Computed values

| Crystal | Symmetry | System | Theory | Volume [Å³ per atom] | observed |
|---|---|---|---|---|---|
| Sr3MgO4 | Pm-3m, No. 221 | - | PBEsol+D3(BJ) | 15.2 | - |
| zinc blende boron phosphide | - | - | RPBE+D3 | 11.7 | volume = 11.68 Å³/atom (diffraction) |
| hcp Mg | P63/mmc | - | PET-OMAD-S (machine-learned potential) | 22.4 | volume = 23.24 Å³/atom (diffraction) |
| niobium arsenide | I4_1md, No. 109 | under 10 GPa | DFT (PBE) | 16.7 | NbAs (I41md) at ambient pressure: volume = 17.39 Å³/atom (diffraction) |
| MoIr3 | P63/mmc | - | DFT (PBEsol) | 14.2 | volume = 14.29 Å³/atom (diffraction) |
| LiPt | P-6m2, No. 187 | - | DFT (PBE) | 14.0 | volume = 13.62 Å³/atom (diffraction) |
| GaAlSb2 | P-4m2, No. 115 | +1.2% biaxial strain parallel to (001) | DFT (PBEsol) | 29.2 | - |
| ZrMoC2 | P-6m2, No. 187 | - | DFT (PBEsol) | 11.2 | - |
| Ge3Si | P-4m2 | +3% uniaxial strain along [001] | DFT (PBEsol) | 22.3 | - |
| zinc-blende InP | F-43m | -0.75% biaxial strain in the (111) plane | GFN1-xTB (tight binding) | 26.4 | unstrained InP (F-43m): volume = 25.41 Å³/atom (diffraction) |
| beryllium telluride | F-43m, No. 216 | - | DFT (PBEsol) | 22.1 | - |
| NaLiH2 | P4/mmm, No. 123 | - | DFT (PBEsol) | 11.1 | - |
| D022 vanadium trialuminide | - | - | DFT-LDA | 13.9 | - |
| Cd2SSe | P-4m2 | -1.6% biaxial strain in the (001) plane | DFT (PBE) | 27.4 | - |
| palladium sulfide | P4_2/mmc, No. 131 | - | DFT-LDA | 18.0 | PdS (P42/m): volume = 17.07 Å³/atom (diffraction) |
| CaC2-type yttrium dicarbide | - | under 3 GPa | DFT (PBE) | 13.6 | YC2 (I4/mmm) at ambient pressure: volume = 13.95 Å³/atom (diffraction) |
| GaAlP2 | R3m, No. 160 | - | GFN1-xTB (tight binding) | 21.9 | - |
| germanium carbide | R-3m, No. 166 | uniaxial strain ε = +1.2% along [0001] | DFT (PBEsol) | 12.4 | - |
| In2PSb | P-4m2, No. 115 | - | DFT-LDA | 28.6 | - |
| rock salt titanium nitride | - | uniaxial strain ε = +0.8% along [111] | DFT (PBEsol) | 9.3 | unstrained TiN (Fm-3m): volume = 9.49 Å³/atom (diffraction) |
| TaNbRu2 | P4/mmm, No. 123 | - | DFT (PBE) | 16.1 | - |
| bcc potassium | - | under 1 GPa | DFT-LDA | 52.2 | K (Im-3m) at ambient pressure: volume = 75.62 Å³/atom (diffraction) |
| rhodium ditelluride | Pa-3, No. 205 | - | PET-OMAD-S (machine-learned potential) | 22.3 | volume = 22.27 Å³/atom (diffraction) |
| silver | Fm-3m, No. 225 | - | DFT (r2SCAN) | 17.3 | volume = 17.06 Å³/atom (diffraction) |